DFT results

Task: estimate the PBEsol result for B2 NiMn (Pm-3m).
Answer: density of states within about 0.2 eV of the Fermi level 0.762 states/eV per atom, mean Fermi velocity 3.456 10⁵ m/s, spin polarisation near the Fermi level -65.03 %, largest spin moment on one atom 3.428 μB, Drude plasma energy (mean over directions) 5.588 eV and resistivity times mean free path, ρλ (mean over directions) 7.691 10⁻¹⁶ Ω m²

Q: What does PBE give for Hf$_{2}$W$_{2}$C$_{3}$ (R$\bar{3}$m) (under uniaxial strain of +1% in the [0001] direction)?
A: The lattice constant a is 3.159 Å, the lattice constant c is 31.24 Å, the density is 14.03 g/cm³, the mean distance to the nearest neighbour is 2.198 Å, the shortest distance from W to its first shell of neighbours is 2.168 Å and the longest distance from W to its first shell of neighbours is 2.263 Å.

Q: What does PBE give for HgZn$_{6}$O$_{7}$ (C2/m) (remark: doubtful)?
A: The density of states within about 0.4 eV of the Fermi level is 0.037 states/eV per atom.

Task: estimate the vdW-DF-cx result for Li2Sr (Fd-3m).
Answer: bulk modulus 13 GPa

Task: estimate the PBE result for LaAgOS (P3m1) (biaxially strained by +1.6% in the (0001) plane).
Answer: calculated smallest direct gap 0.281 eV

Task: estimate the PBEsol result for a sheet of WSeTe (remark: doubtful).
Answer: ionization energy 4.67 eV

Task: estimate the WC result for B$_{4}$AlSbAs$_{4}$ (Cm) ([010], [001] shear strain component = +1.5%).
Answer: calculated smallest direct gap 0.790 eV

Q: What does rev-vdW-DF2 give for hexagonal Ni$_{2}$Si?
A: The volume is 10.9 Å³/atom.
In experiments on it, the volume is 10.51 Å³/atom (diffraction).